| compound | space group | system | experiment | method | remark | result |
|---|---|---|---|---|---|---|
| ordered W1.5Mo0.5Si | Fmm2, #42 | -2% uniaxial deformation along [100] | - | r²SCAN | - | cell length a 4.805 angstrom; unit-cell parameter b 8.454 angstrom; lattice parameter c 8.459 angstrom; density 13.60 g cm⁻³; mean distance to the closest neighbouring atom 2.502 angstrom; shortest W–neighbor distance in the first coordination shell 2.551 angstrom |
| tetragonal SnSrO3 | I4/mcm, #140 | P = 6 GPa | SnSrO3 (Pnma) at ambient pressure: volume = 13.07 Å³/atom (diffraction) | r²SCAN | - | volume per atom 12.9 Å³ per atom |
| Cd6BeS7 | R3, #146 | - | - | DD-r²SCANH | - | calculated minimum direct band gap 2.816 eV |
| Zn3Pt2Er | P6/mmm, #191 | - | - | PBEsol+SOC | - | magnetic moment per atom 0.40 Bohr magnetons per atom |
| Ga4FeSc2Ge2 | I4/mmm, #139 | - | - | LDA | - | density of states within about 0.2 eV of the Fermi energy 0.397 states/eV per atom |
| VOI | P2/c, #13 | - | - | PBEsol+SOC | - | magnetic moment per atom 0.00 Bohr magnetons per atom |
| Mg3HgSSe3 | Pm | - | - | PBEsol | - | reciprocal of the direction-averaged inverse hole effective mass 0.400 m_0; median optical transition energy 5.452 eV |
| CsMnOSe | P4/nmm | - | - | LDA | not the ground state | magnetic moment per atom 1.00 Bohr magnetons per atom |
| Sc4SrPbO8 | P-31m, #162 | - | - | PBEsol | doubtful | reciprocal of the direction-averaged inverse hole effective mass 3.322 m_0 |
| HfCaN2 | I41/amd, #141 | - | - | HSE06 | - | electron effective mass m* 0.21 m_0 |
| YLaLi2S4 | I-4m2, #119 | - | - | HSE06 | - | cell length a 5.555 angstrom; lattice parameter c 11.51 angstrom; density 3.458 g cm⁻³; mean distance to the closest neighbouring atom 2.751 angstrom |
| SiF4 | C2/c, #15 | - | SiF4 (phase not stated): density = 2.133 g/cm³ (90 K) | HSE06+D3 | - | cell length a 8.995 angstrom; unit-cell parameter b 4.428 angstrom; lattice parameter c 8.499 angstrom; density 2.291 g cm⁻³; mean distance to the closest neighbouring atom 1.564 angstrom; β angle of the conventional unit cell 117.0 ° |
| MnMoBr5 | C2/c, #15 | - | - | PBEsol | - | volume per atom 30.2 Å³ per atom |
| C2H8MnN2O4Te2 | P21/c | at 8 GPa | - | B3PW91 | - | largest on-site spin moment 4.528 μ_B |
| ZrNbCAs | P-3m1 | - | - | LDA | - | density of states within about 0.4 eV of the Fermi energy 0.377 states/eV per atom |
| CrMnB4 | P6/mmm, #191 | - | - | PBEsol | - | magnetic moment per atom 0.39 Bohr magnetons per atom |
| ZnSrGe2O6 | R-3, #148 | - | - | DSH | - | calculated VBM–CBM gap 6.82 eV |
| GaZnAgS3 | Cm, #8 | (001) biaxial strain, ε∥ = +2%, ε⊥ = 0 | - | PBEsol | - | calculated VBM–CBM gap 0.58 eV |
| ordered In0.8Ga0.2As | I-4, #82 | - | In0.8Ga0.2As (alloy, F-43m): band gap = 0.51 eV (film, 300 K, direct, epitaxial single crystal on (100) GaAs, n = 1e17 to 1e18 cm-3, electroreflectance) | r²SCAN | - | calculated minimum direct band gap 0.215 eV |
| CrMgCl6 | R-3, #148 | - | - | OFR2 | - | magnetic moment per atom 0.25 Bohr magnetons per atom |
| SnTiHfS6 | R-3, #148 | +2.25% uniaxial deformation along [11-20] | - | HSE06+D3 | - | calculated VBM–CBM gap 1.01 eV |
| InRbI4O12 | C2, #5 | -0.5% biaxial strain parallel to (001) | - | HSE06 | - | calculated minimum direct band gap 4.598 eV |
| Bi2O3 | P-421c, #114 | - | band gap = 2.58 eV (β, indirect) | HSE06 | - | calculated VBM–CBM gap 2.64 eV |
| SnPd2U2 | P4/mbm, #127 | - | - | LDA | - | magnetic moment per atom 0.79 Bohr magnetons per atom |
| VNb6 | R-3, #148 | -0.75% biaxial strain parallel to (0001) | - | MACE-MPA-0 (machine-learned potential) | - | volume per atom 17.6 Å³ per atom |
| L10 PtNi | - | applied [001]–[100] shear of +3% | unstrained Ni0.5Pt0.5 (alloy, Fm-3m): saturation moment per atom = 0.22 μB (average moment per atom) | r²SCAN+SOC | - | magnetic moment per atom 0.60 Bohr magnetons per atom |
| ordered CaMg0.5Cd1.5Ag2 | P-4m2, #115 | - | - | HSE06 | - | K0 47 GPa |
| TaPt3 | Pm-3m | - | TaPt3 (Pmmn): volume = 15.39 Å³/atom (diffraction) | SevenNet-0 (machine-learned potential) | - | volume per atom 16.0 Å³ per atom |
| Ag3TeSe3Br | R3m, #160 | - | - | PBEsol | - | reciprocal of the direction-averaged inverse hole effective mass 0.827 m_0 |
| AlNF | C2/m | - | - | LDA | - | volume per atom 17.4 Å³ per atom |
| CoIr2Nb | P4/mmm, #123 | - | - | HSE06 | doubtful: it includes the strain energy of another functional's geometry | ΔE (vs. Cmcm phase) -8.41 meV atom⁻¹ |
| Zr3W2C5 | R-3m, #166 | - | - | TM | - | density of states within about 0.2 eV of the Fermi energy 0.268 states/eV per atom |